Calculated properties

Experimentally, NaBr (Fm-3m) has a band gap of 7.1 eV. According to SCAN+rVV10, rock-salt NaBr in Fm-3m has a calculated band gap of 5.05 eV.
At the GW (G0W0@r2SCAN) level, rhombohedral YScIn2N4 in R-3m (at 10 GPa) shows a calculated band gap of 2.94 eV.
According to evGW0@r2SCAN, orthorhombic ordered K0.75Na0.25Cl in Cmmm has a calculated band gap of 8.45 eV.
At the r2SCAN meta-GGA level, rhombohedral In5Ga2P5As2 in R3m (+0.75% biaxial strain parallel to (0001)) shows a calculated band gap of 0.50 eV.
At the HSE06+D3(BJ) level, monoclinic ordered MoSe0.5Te1.5 in Pm (uniaxial strain ε = +1.5% along [100]) shows a calculated band gap of 0.00 eV.
According to evGW0@r2SCAN, monoclinic Sc2InAl2GaN6 in Pm has a calculated band gap of 3.17 eV.
According to HSE12s+SOC, WPd2In in P4/mmm has a calculated band gap of 0.00 eV.
According to HSE06 hybrid DFT, orthorhombic LaYOs2Ge2Si4 in Amm2 has a calculated band gap of 0.00 eV.
According to AM05, Pb4Sn2S2Te3Se in C2 (remark: doubtful: the gap is so narrow that the bands may be crossed or inverted) has a calculated band gap of 0.05 eV.
According to rev-vdW-DF2, monoclinic LaHf2Zn3In6 in C2/m has a calculated band gap of 0.00 eV.
At the HISS level, monoclinic ordered Ge0.25Si0.75 in C2/m (using the SnSi3 cell parameters) shows a calculated band gap of 1.46 eV.
According to r2SCAN meta-GGA, tetragonal Rh3Ga2Al in P4/mmm has a calculated band gap of 0.00 eV.